Calculated properties

1. TbInO3 (P63cm): PBE+D3 cell parameter a 6.335 Å, unit cell dimension c 12.324 Å; vs measured: a = 6.309, c = 12.307 Å (273 K, diffraction)
2. triclinic ruthenium tetraphosphide: BLYP cell parameter a 4.841 Å, lattice parameter b 7.335 Å, unit cell dimension c 7.726 Å, angle between the b and c axes 111.08 °, β 90.36 °, unit cell angle ∠(a, b) 100.59 °; vs measured: a = 4.713 Å (diffraction, on the paper's own axes)
3. aluminum triiodide (AlI3) (P21/c): r2SCANh cell parameter a 9.827 Å, lattice parameter b 6.317 Å, unit cell dimension c 12.287 Å, β 108.15 °
4. dimorphite (tetraarsenic trisulfide): SCAN cell parameter a 9.284 Å, lattice parameter b 8.216 Å, unit cell dimension c 10.351 Å; vs measured: a = 9.12, b = 7.99, c = 10.1 Å (diffraction, on the paper's own axes)
5. chalcopyrite silver gallium diselenide (I-42d): hybrid DFT (HSE06) cell parameter a 6.029 Å, unit cell dimension c 11.059 Å; vs measured: a = 5.98, c = 10.88 Å (chalcopyrite, 298 K)
6. gamma'-molybdenum monocarbide: revPBE+D3 cell parameter a 2.965 Å, unit cell dimension c 10.671 Å; vs measured: a = 2.932, c = 10.97 Å (γ', TiP type, probably stabilised by oxygen or other impurities)
7. Cu2MgSiS4 (Pmn21): DFT (r2SCAN) cell parameter a 7.551 Å, lattice parameter b 6.407 Å, unit cell dimension c 6.173 Å; vs measured: a = 7.563, b = 6.448, c = 6.179 Å (single crystal, single-crystal X-ray diffraction, on the paper's own axes)
8. ceria (CeO2) (Fm-3m): HSE06+D3 cell parameter a 5.356 Å; vs measured: a = 5.411 Å (cerianite)
9. BiAgP2Se6 (R-3): LAK cell parameter a 6.849 Å, unit cell dimension c 41.527 Å; vs measured: a = 6.652, c = 39.615 Å (single crystal, 298 K, single-crystal X-ray diffraction)
10. tetragonal thallium indium diselenide (I4/mcm): vdW-DF2 cell parameter a 8.527 Å, unit cell dimension c 7.212 Å; vs measured: a = 8.075 Å
11. tetragonal bismuthyl chloride (P4/nmm): PBE+D3 cell parameter a 3.906 Å, unit cell dimension c 7.348 Å; vs measured: a = 3.885, c = 7.349 Å (293 K, diffraction)
12. ZrSiS (P4/nmm): optB86b-vdW cell parameter a 3.548 Å, unit cell dimension c 8.079 Å; vs measured: a = 3.544, c = 8.055 Å (tetragonal layered, powder XRD)
13. Sn3NaK3Se8 (P4/nbm): B3LYP cell parameter a 8.553 Å, unit cell dimension c 14.031 Å
14. B2 zirconium cobalt: HSE06+D3 cell parameter a 3.188 Å; vs measured: a = 3.196 Å (X-ray diffraction)
15. KAl3S2O14H6 (R-3m): r2SCAN+D4 cell parameter a 6.975 Å, unit cell dimension c 17.058 Å; vs measured: a = 6.96, c = 17.35 Å (alunite)
16. thallium bismuth telluride (TlBiTe2) (R-3m): revTPSS cell parameter a 4.519 Å, unit cell dimension c 23.681 Å; vs measured: a = 4.509, c = 23.13 Å (F5_1)